crystal  symmetry  case  method  plasma energy of the free electrons [eV]  measured
IrWO6  P21/c, no. 14  -  r2SCAN, from the optical spectrum  2.35  -
Fe7Ni5  P4/mmm  -  r2SCAN, from the optical spectrum  6.76  -
HfPdCuIn  F-43m, no. 216  -  r2SCAN+rVV10, from the optical spectrum  4.28  -
Nb2CS MAX phase  -  -  r2SCAN, from the optical spectrum  4.96  -
Sc3Pt4In  Pmma, no. 51  -  r2SCAN, from the optical spectrum  5.59  -
Sc5S7  C2/m  wavelength: 633, thickness: 10  PBEsol, from the optical spectrum  2.14  -
BaPd  Cmcm, no. 63  -  r2SCAN, from the optical spectrum  1.68  -
Pr2Ga  Pnma, no. 62  -  r2SCAN, from the optical spectrum  2.33  -
Sr5Al6  P-6m2, no. 187  -  r2SCAN, from the optical spectrum  2.43  -
Sc11Ru4  Fm-3m, no. 225  -  r2SCAN, from the optical spectrum  1.64  -
CoPdO2 delafossite  -  -  r2SCAN, from the optical spectrum  3.77  plasma energy 4.09 eV (single crystal, in the basal plane, Drude fit to the optical conductivity)
LaB2C2  P4/mbm  -  r2SCAN, from the optical spectrum  4.70  -
AgSn2Se3  Immm, no. 71  -  r2SCAN+rVV10, from the optical spectrum  3.92  -
Ca3ZnSi2  Pnma, no. 62  -  r2SCAN, from the optical spectrum  1.65  -
Ca3Zn3Ga2  Cmcm, no. 63  -  r2SCAN, from the optical spectrum  3.55  -
La2CoSn4  Amm2, no. 38  -  r2SCAN, from the optical spectrum  2.08  -